crystal	symmetry	system	experiment	theory	mean atomic volume [Å³ per atom]
cristobalite-like BAsO4	-	-	volume 11.26 Å³/atom (diffraction)	MACE-MPA-0 (machine-learned potential)	12
NaCuSe	P4/nmm	+0.8% biaxial strain in the (110) plane	unstrained NaCuSe (P4/nmm): volume 19.11 Å³/atom (diffraction)	PET-MAD-S 1.6+D3(BJ) (machine-learned potential)	18
BaHfSi3O9	P-6c2	-	volume 14.20 Å³/atom (diffraction)	PET-MAD-S 1.6 (machine-learned potential)	14
alpha-AlF3	-	biaxially strained by +2% in the (0001) plane	unstrained AlF3 (R-3c): volume 10.92 Å³/atom (diffraction)	DFT-PBE	12
AlB2-type YB2	-	-	volume 12.12 Å³/atom (diffraction)	WC	12
AlInZr4N2	P-6m2, No. 187	biaxially strained by +2% in the (0001) plane	-	DFT-PBEsol	17
GaCuS2	P3m1, No. 156	biaxially strained by +1% in the (0001) plane	unstrained GaCuS2 (I-42d): volume 18.72 Å³/atom (diffraction)	PET-OMat-S (machine-learned potential)	20
TaBiCa2O6	I4/m, No. 87	-	-	CHGNet 0.3.0 (machine-learned potential)	14
MoW3S8	P-6m2, No. 187	-	-	GFN1-xTB (tight binding)	17
Mo	Fm-3m	-	Mo (Im-3m): volume 15.58 Å³/atom (diffraction)	DFT (LDA)	15
LaFe12Si6	R-3m	-	-	DFT-PBE	13
MoW3Se6Te2	Pmm2, No. 25	+2% strain applied along the [001] axis	-	PBE+D3(BJ)	21
Sn2Pb3O7	I4/mmm, No. 139	at 10 GPa	-	optB88-vdW	14
Ti	Im-3m	-	volume 17.68 Å³/atom (298 K, diffraction)	DFT-PBE	17
RuCo3	P-6m2, No. 187	-	-	DFT-PBEsol	11
1T-HfSe2	P-3m1	-	-	SevenNet-l3i5+D3(BJ) (machine-learned potential)	24